Formula, Symmetry, System, Functional, Remark, Result, observed
Ruddlesden–Popper Cl2Co2O5Sr3, -, uniaxial strain ε = -1.5% along [110], PBE+D3(BJ), -, electronic density of states near the Fermi level (within about 0.4 eV) 0.572 states/eV per atom; spin polarisation of the electronic states near the Fermi level -66.97 %; strain energy E_s 1.855 meV/atom; applied uniaxial stress (σ > 0 for tension) -2.647 GPa, -
ordered In0.75Ga0.25Te, -, nanosheet, PBEsol, doubtful, CBM depth below vacuum 4.0 eV, -
NaCl-type thulium mononitride, -, -, PET-OMat-S (machine-learned potential), -, G_Hill 135.9 GPa; VRH-averaged elastic modulus E 321.9 GPa; elastic constant C11 355.9 GPa; elastic constant C12 76.72 GPa; elastic constant C44 133.6 GPa; Poisson's ratio (Hill) 0.184, -
AsCd2I, P-6m2, -, MACE-MPA-0 (machine-learned potential), -, elastic constant C11 35.15 GPa; elastic constant C12 55.48 GPa; elastic constant C13 22.05 GPa; elastic constant C33 70.29 GPa; elastic constant C44 0.91 GPa, -
Ta3NbS4Se4, P3m1, -, PBE+D3(BJ), -, crystallographic density D_x 7.430 g/cm3; nearest-neighbor distance averaged over all atoms 2.520 Å; a-axis length 3.364 Å; unit cell dimension c 24.62 Å; mean Ta-site bond distance (CN = 6) 2.549 Å, -
AgAuBi2Cd2, R3m, (0001) plane strained biaxially by +1%, PBE, -, strain perpendicular to the (0001) plane -1.282 %, -
ordered Mg0.75Zn0.25O, Pm-3m, uniaxial strain ε = +1% along [110], PBE+D3, -, volume per atom 10 Å³ per atom, -
HfPtS4, -, "sheet, +1% biaxial strain in its plane", rSCAN, -, computed band gap E_g 1.2 eV, -
B2Fe3Ni3, P2_1, -, PBE, -, maximum local spin moment 2.290 μ_B, -
vanadium(IV) sulfide (VS2), -, "nanosheet, in-plane uniaxial ε = -1.5%, ⊥ shortest lattice translation", LDA, -, net magnetic moment μ 0.2 μ_B/atom, -
Al2CdSe2Te2, C2, "C2 ordering, 67% unlike pairs", PBEsol, -, volume per atom 29 Å³ per atom, -
lutetium orthotantalate (LuTaO4), P-4m2, -, PBE, -, volume per atom 11 Å³ per atom, LuTaO4 (P2/c): volume 11.92 Å³/atom (diffraction)